First-principles data

When Zn$_2$Ag$_4$Ba$_2$SiGe (space group #31) (2 + 2 superlattice) is calculated with PET-OMat-S (machine-learned potential) (remark: doubtful: it relaxed to a cell whose proportions differ from the given one's by over 8%), the VRH shear modulus G is 14.96 GPa, the modulus of elasticity (Hill average) is 40.86 GPa, the polycrystalline Poisson's ratio ν (Hill average) is 0.366, the longitudinal wave speed c$_L$ in a polycrystal is 3.280 km/s, the transverse acoustic velocity v$_T$ in polycrystalline form is 1.509 km/s and the θ$_D$ from elastic constants is 176.2 K.
In experiments on NiO (Fm-3m), the shear modulus is 90.8 GPa (at 298 K, from the elastic constants) and the Young's modulus is 231.9 GPa (single crystal, 298 K). We ran r2SCAN meta-GGA on nickel monoxide (space group #131) and found that its VRH shear modulus G is 62.96 GPa, its modulus of elasticity (Hill average) is 172.1 GPa, its C$_{11}$ is 328.7 GPa, its C$_{12}$ is 94.64 GPa, its C$_{13}$ is 166.4 GPa and its C$_{33}$ is 495.2 GPa.
When Al$_4$NiAg$_2$Co (space group #47) is calculated with MACE-MPA-0 (machine-learned potential), the VRH shear modulus G is 43.26 GPa, the modulus of elasticity (Hill average) is 116.3 GPa, the maximum phonon frequency at Γ (simulation cell) is 327.0 cm⁻¹, the polycrystalline Poisson's ratio ν (Hill average) is 0.344, the longitudinal wave speed c$_L$ in a polycrystal is 5.260 km/s and the transverse acoustic velocity v$_T$ in polycrystalline form is 2.567 km/s.
We ran SevenNet-0 (machine-learned potential) on NiAgIn4 (space group P4/nbm) (1 + 1 superlattice) (remark: doubtful: it relaxed to a cell whose proportions differ from the given one's by over 8%) and found that its VRH shear modulus G is 9.14 GPa, its modulus of elasticity (Hill average) is 26.06 GPa, its polycrystalline Poisson's ratio ν (Hill average) is 0.426, its longitudinal wave speed c$_L$ in a polycrystal is 2.943 km/s, its transverse acoustic velocity v$_T$ in polycrystalline form is 1.055 km/s and its θ$_D$ from elastic constants is 129.1 K.
When MnRhCoGa (space group F-43m) is calculated with SevenNet-l3i5 (machine-learned potential), the VRH shear modulus G is 22.93 GPa, the modulus of elasticity (Hill average) is 65.55 GPa, the C$_{11}$ is 160.1 GPa, the C$_{12}$ is 152.2 GPa, the C$_{44}$ is 58.86 GPa and the polycrystalline Poisson's ratio ν (Hill average) is 0.429.
When ordered Hf$_{1.5}$Zr$_{1.5}$N (space group #155) (1 + 1 superlattice) is calculated with SevenNet-l3i5 (machine-learned potential), the VRH shear modulus G is 48.97 GPa, the modulus of elasticity (Hill average) is 130.9 GPa, the maximum phonon frequency at Γ (simulation cell) is 414.7 cm⁻¹, the polycrystalline Poisson's ratio ν (Hill average) is 0.337, the longitudinal wave speed c$_L$ in a polycrystal is 4.539 km/s and the transverse acoustic velocity v$_T$ in polycrystalline form is 2.251 km/s.
When BaPdAgBiSb (space group Pma2) (2 + 2 superlattice) is calculated with PET-MAD-S 1.6 (machine-learned potential), the VRH shear modulus G is 22.51 GPa, the modulus of elasticity (Hill average) is 60.07 GPa, the polycrystalline Poisson's ratio ν (Hill average) is 0.334, the longitudinal wave speed c$_L$ in a polycrystal is 3.264 km/s, the transverse acoustic velocity v$_T$ in polycrystalline form is 1.629 km/s and the θ$_D$ from elastic constants is 182.0 K.
When NbHfSi (space group #46) is calculated with PET-MAD-S 1.6 (machine-learned potential), the VRH shear modulus G is 98.77 GPa, the modulus of elasticity (Hill average) is 242.5 GPa, the maximum phonon frequency at Γ (simulation cell) is 360.0 cm⁻¹, the polycrystalline Poisson's ratio ν (Hill average) is 0.228, the longitudinal wave speed c$_L$ in a polycrystal is 5.416 km/s and the transverse acoustic velocity v$_T$ in polycrystalline form is 3.217 km/s.